DFT results

According to r2SCAN, LaTl [Pm-3m] (on the lattice of CaTl) has a DOS within ~0.2 eV of E_F of 0.811 states/eV per atom and a mean Fermi speed of 2.816 10⁵ m/s.
At the WC level, Rb [Im-3m] (-0.8% biaxial strain in the (001) plane) shows a DOS within ~0.2 eV of E_F of 0.890 states/eV per atom and a mean Fermi speed of 7.330 10⁵ m/s.
At the r2SCAN level, NbHfN [P4/nmm] (using the TaNbN cell parameters) shows a DOS within ~0.2 eV of E_F of 0.494 states/eV per atom, a free-carrier plasma energy averaged over all directions of 4.366 eV, an intraband plasma frequency ω_p (E ∥ ab) of 4.702 eV, a ħω_p,c of 3.600 eV, a mean ρ_0 × λ over crystal directions of 12.36 10⁻¹⁶ Ω m² and a resistivity–mean free path product in the basal plane of 10.87 10⁻¹⁶ Ω m².
According to WC, Ga2Au [Fm-3m] (+1.2% uniaxial strain parallel to [001]) has a DOS within ~0.2 eV of E_F of 0.308 states/eV per atom, a mean Fermi speed of 11.30 10⁵ m/s, a strain energy of 0.292 meV atom⁻¹ and a uniaxial stress (+ tensile, − compressive) of 0.419 GPa.
According to PBEsol, IrLaSi3 [I4mm] (biaxially strained by -2% in the (001) plane) has a DOS within ~0.2 eV of E_F of 0.309 states/eV per atom, a free-carrier plasma energy averaged over all directions of 3.919 eV, an intraband plasma frequency ω_p (E ∥ ab) of 4.011 eV, a ħω_p,c of 3.728 eV, a mean ρ_0 × λ over crystal directions of 19.35 10⁻¹⁶ Ω m² and a resistivity–mean free path product in the basal plane of 18.87 10⁻¹⁶ Ω m².
According to PBEsol, cubic rhenium trioxide (biaxially strained by -2.4% in the (001) plane) (remark: doubtful) has a DOS within ~0.2 eV of E_F of 0.203 states/eV per atom.
At the PBEsol level, Pd2CaSi2 [I4/mmm] shows a DOS within ~0.2 eV of E_F of 0.528 states/eV per atom, a free-carrier plasma energy averaged over all directions of 5.276 eV, an intraband plasma frequency ω_p (E ∥ ab) of 5.199 eV, a ħω_p,c of 5.426 eV, a mean ρ_0 × λ over crystal directions of 10.82 10⁻¹⁶ Ω m² and a resistivity–mean free path product in the basal plane of 10.42 10⁻¹⁶ Ω m².
According to LDA, AlGaAs2 [R-3m] has a DOS within ~0.2 eV of E_F of 0.493 states/eV per atom and a mean Fermi speed of 7.426 10⁵ m/s.
According to r2SCAN, Pt2Mo5W [P-4m2] has a DOS within ~0.2 eV of E_F of 0.888 states/eV per atom.
According to AM05, Mo2TiNb [Cmmm] has a DOS within ~0.2 eV of E_F of 1.050 states/eV per atom and a mean Fermi speed of 4.079 10⁵ m/s.
According to LDA, zinc blende SnGe (biaxially strained by +1.5% in the (001) plane) has a DOS within ~0.2 eV of E_F of 0.071 states/eV per atom.
At the PBEsol level, ZrHf2C2N [P-3m1] (using the Hf2TaC2N cell parameters) shows a DOS within ~0.2 eV of E_F of 0.161 states/eV per atom.
According to PBE, L12 Cu3Pd has a DOS within ~0.2 eV of E_F of 0.362 states/eV per atom.
According to PBE, Ag2TaTi [P-6m2] (remark: doubtful: the average over energy may be far from the value at the Fermi level itself, and can even change the other way) has a DOS within ~0.2 eV of E_F of 1.014 states/eV per atom.
At the r2SCAN+SOC level, Rh2Sr [Fd-3m] shows a DOS within ~0.2 eV of E_F of 1.029 states/eV per atom.
According to vdW-DF-C09, CdAg2Mg [Fm-3m] (using the MgAg2Zn cell parameters) has a DOS within ~0.2 eV of E_F of 0.243 states/eV per atom and a mean Fermi speed of 14.22 10⁵ m/s.
According to LDA, hexagonal tantalum diboride has a DOS within ~0.2 eV of E_F of 0.318 states/eV per atom and a mean Fermi speed of 9.035 10⁵ m/s.
At the WC level, MoWC2 [P-6m2] (on the lattice of TaWC2) shows a DOS within ~0.2 eV of E_F of 0.184 states/eV per atom.
At the revPBE level, bcc vanadium shows a DOS within ~0.2 eV of E_F of 1.710 states/eV per atom, a mean Fermi speed of 4.084 10⁵ m/s, a free-carrier plasma energy averaged over all directions of 8.392 eV and a mean ρ_0 × λ over crystal directions of 3.378 10⁻¹⁶ Ω m². Experimentally, it has a plasma energy of 4.92 eV (from infrared Drude fit, optical).
According to optB88-vdW, Al3Ir [P63/mmc] (biaxially strained by -4.5% in the (0001) plane) has a DOS within ~0.2 eV of E_F of 0.226 states/eV per atom.
At the LDA level, B2 YZn [Pm-3m] shows a DOS within ~0.2 eV of E_F of 1.170 states/eV per atom and a mean Fermi speed of 2.863 10⁵ m/s.
At the r2SCAN level, osmium [P63/mmc] (biaxially strained by +0.8% in the (0001) plane) shows a DOS within ~0.2 eV of E_F of 0.580 states/eV per atom, a mean Fermi speed of 8.086 10⁵ m/s, a strain energy of 4.954 meV atom⁻¹ and a ⟨σ_∥⟩ (tension positive) of 6.880 GPa.
According to AM05, Ir3Si [Pm-3m] (using the Ni3Si cell parameters) has a DOS within ~0.2 eV of E_F of 0.666 states/eV per atom.
At the PBEsol level, WC-type molybdenum phosphide shows a DOS within ~0.2 eV of E_F of 0.385 states/eV per atom, a mean Fermi speed of 6.291 10⁵ m/s, an isotropic shear modulus μ (Hill approximation) of 145.9 GPa, an isotropic Young's modulus in the Voigt–Reuss–Hill (VRH) scheme of 363.5 GPa, an elastic stiffness c11 of 366.9 GPa and an elastic stiffness c12 of 132.2 GPa.
According to LDA, cubic perovskite Rh3ScB has a DOS within ~0.2 eV of E_F of 0.612 states/eV per atom.
At the LDA level, fluorite-type CoSi2 [Fm-3m] (-1% uniaxial strain along [110]) shows a DOS within ~0.2 eV of E_F of 0.332 states/eV per atom, a mean Fermi speed of 7.592 10⁵ m/s, a strain energy of 0.812 meV atom⁻¹ and a uniaxial stress (+ tensile, − compressive) of -2.140 GPa.
At the revPBE level, Al2RhNi [P4/mmm] shows a DOS within ~0.2 eV of E_F of 0.450 states/eV per atom and a mean Fermi speed of 4.536 10⁵ m/s.
At the r2SCAN level, TaMoC2 [P-3m1] shows a DOS within ~0.2 eV of E_F of 0.560 states/eV per atom and a mean Fermi speed of 4.000 10⁵ m/s.
According to LDA, B2 TiRu [Pm-3m] has a DOS within ~0.2 eV of E_F of 0.275 states/eV per atom and a mean Fermi speed of 6.838 10⁵ m/s.
According to PBEsol, niobium metal [Im-3m] has a DOS within ~0.2 eV of E_F of 1.482 states/eV per atom, a mean Fermi speed of 5.728 10⁵ m/s, a free-carrier plasma energy averaged over all directions of 9.455 eV and a mean ρ_0 × λ over crystal directions of 3.816 10⁻¹⁶ Ω m². Experimentally, Nb (Im-3m) has a plasma energy of 7.21 eV (from infrared Drude fit, optical) and a product of resistivity and mean free path of 3.7 10⁻¹⁶ Ω m² (the empirical constant of Goodman and Kuhn).
According to PBEsol+SOC, fcc copper has a DOS within ~0.2 eV of E_F of 0.303 states/eV per atom and a mean Fermi speed of 10.83 10⁵ m/s.
According to WC, hcp titanium has a DOS within ~0.2 eV of E_F of 1.058 states/eV per atom and a mean Fermi speed of 2.781 10⁵ m/s.